Computed values

## β-Zr<sub>2</sub>N<sub>2</sub>S
DFT (LDA) results
theoretical band-gap energy: 0.5 eV
experiment: Zr2N2S (P63/mmc): optical gap = 2.9 eV (film, nanostructure, 99 nm, ellipsometry)

## LaRu<sub>3</sub>GeSi (P-6c2)
DFT-PBEsol results
electronic DOS in a window of about ±0.4 eV centered on the Fermi energy: 0.811 states/eV per atom

## Zr3Tl (Pm-3n), Au substituting for Tl, 1 in 8
DFT-PBE results
remark: doubtful: it includes the strain energy of another functional's geometry
energy of substitution: -1.3 eV

## Al<sub>3</sub>NAs<sub>2</sub>(1 0 0) surface (I-4m2), 7.5 Å film
revTPSS results
ionization potential: 4.7 eV

## LuBi<sub>2</sub>O<sub>4</sub>Cl (P4/mmm), neutral bismuth vacancy (V<sub>Bi</sub>), 32-atom cell
DFT-PBE results
remark: doubtful
net spin magnetization integrated over the cell: 1.889 Bohr magnetons
maximum local spin moment: 0.229 Bohr magnetons

## hexagonal La2O3 (P-3m1), (0001) surface, 12.1 Å film
DFT-PBEsol results
ionization potential: 5.5 eV

## Mg7La (P4/mmm), neutral Mg vacancy (site 2 of 4), under +2% of biaxial strain in the (001) plane, 64-atom cell, La-rich
DFT (r2SCAN) results
remark: doubtful: it includes the strain energy of another functional's geometry
defect formation energy: 1.8 eV

## gamma-GaSe
r2SCAN+D3(BJ) results
theoretical band-gap energy: 1.4 eV
experiment: band gap = 2.1 eV (Photoluminescence)

## MoP2 (C2/m), (100) surface, 14.7 Å film
DFT (r2SCAN) results
remark: doubtful: it includes the strain energy of another functional's geometry
surface energy: 1.6 J/m²

## NbW2MoSi8 (Cmmm), (010) surface, 4.0 Å film
DFT-PBE results
remark: doubtful: it includes the strain energy of another functional's geometry
surface energy: 2.3 J/m²

## Ti<sub>2</sub>SnGeO<sub>8</sub> (P-1)
MACE-MPA-0 (machine-learned potential) results
E<sub>f</sub>: -2.5 eV per atom

## SrSbP (P4/nmm)
LAK results
remark: doubtful
electronic DOS in a window of about ±0.4 eV centered on the Fermi energy: 0.187 states/eV per atom

## O3-CoLiO2(11-20) surface, 7.0 Å slab
DFT-PBEsol results
theoretical band-gap energy: 0.0 eV

## InAl<sub>2</sub>N<sub>3</sub> (Cmc2<sub>1</sub>)
MACE-MPA-0 (machine-learned potential) results
bulk modulus K: 168 GPa

## Al4HfTiO10 (Amm2), N substituting for O (next to 2 Al and 2 Hf), 5% N
B3LYP results
theoretical widest band gap in the vicinity of the Fermi level: 2.579 eV
theoretical energy of the lowest unoccupied state relative to the highest occupied state: 2.091 eV
net spin magnetization integrated over the cell: 1 Bohr magnetons
maximum local spin moment: 0.534 Bohr magnetons

## Li2TaSbO6 (R-3), (11-20) surface, 10.3 Å film
HSE06@PBE results
theoretical band-gap energy: 4.1 eV

## WCr2P3 (P-6m2), neutral P vacancy (next to 6 Cr), 24-atom cell, from the pure elements
PET-OMat-S (machine-learned potential) results
defect formation energy: 2.5 eV

## ordered AlTe<sub>0.5</sub>Se<sub>0.5</sub> (R3m), 2D sheet, 1 layer
r2SCAN+D3(BJ) results
remark: doubtful
ionization potential: 5.6 eV

## CdMgAlGa<sub>3</sub>O<sub>8</sub> (R3m)
DFT (LDA) results
mixing energy relative to CdMgGa<sub>4</sub>O<sub>8</sub> and CdMgAl<sub>4</sub>O<sub>8</sub> in the F-43m structure: 3.612 meV per atom

## ordered ZnTe<sub>0.5</sub>Se<sub>0.5</sub> (P-4m2), neutral zinc on the tellurium site (Zn<sub>Te</sub>), 32-atom cell, from the pure elements
PBE+D3(BJ) results
remark: doubtful: it includes the strain energy of another functional's geometry
defect formation energy: 2.6 eV

## cubic BAs(1 1 0) surface (F-43m), 11.8 Å film
LAK results
remark: doubtful: it includes the strain energy of another functional's geometry
surface energy: 1.6 J/m²

## LuScAlN<sub>3</sub> (Imm2)
hybrid DFT (HSE06) results
theoretical band-gap energy: 1.5 eV

## β-PbO, 2D sheet, 3 layers
r2SCAN+rVV10 results
electron affinity: 2.4 eV

## In<sub>2</sub>GaAlO<sub>6</sub> (R3), neutral indium vacancy (V<sub>In</sub>) (site 1 of 2), 40-atom cell
DFT-PBEsol results
theoretical widest band gap in the vicinity of the Fermi level: 2.095 eV
theoretical energy of the lowest unoccupied state relative to the highest occupied state: 0.000 eV